Calculated properties

Task: estimate the HSEsol result for MnCl2 (P-3m1) (remark: not the ground state).
Answer: highest spin magnetic moment among all atomic sites 4.512 μ_B

Q: What does HSE06@PBE give for a nanosheet of zinc dichloride (ε$_{biax}$ = -2% in plane)?
A: The E$_{vac}$ − E$_{VBM}$ is 8.83 eV.

Task: estimate the PET-OMAD-S (machine-learned potential) result for Ta$_5$NbN$_6$ (P$\bar{6}$) (uniaxial strain ε = -2.4% along [11$\bar{2}$0]).
Answer: volume per atom 11.1 Å^3/atom

Task: estimate the GW (G0W0 from PBE) result for Ga$_2$PAs (P3m1) (-3% (10$\bar{1}$0) biaxial strain, out-of-plane dimension fixed).
Answer: computed lowest direct band-gap energy E$_{dir}$ 1.497 eV
In the lab, GaP0.5As0.5 (alloy, F-43m) shows a smallest direct gap of 2.04 eV (polycrystal, 1e+17 carriers per cm³, 300 K, electroreflectance).

Q: What does HSE06 give for a sheet of SnGeTe2 (+4% biaxial strain in its plane)?
A: The computed bandgap is 1.33 eV.

Q: What does GW (G0W0 from PBE) give for InAl2As3 (P3m1)?
A: The computed lowest direct band-gap energy E$_{dir}$ is 1.339 eV.

Q: What does LDA (VWN) give for elemental selenium (Pm$\bar{3}$m)?
A: The electronic DOS in a window of about ±0.2 eV centered on the Fermi energy is 0.482 states/eV per atom and the Fermi velocity averaged over the Fermi surface is 16.37 10⁵ m/s.

Q: What does LDA give for ferric oxychloride (P2/c)?
A: The volume per atom is 14.9 Å^3/atom.
As measured, FeOCl (Pmmn) has a volume of 16.47 Å³/atom (diffraction).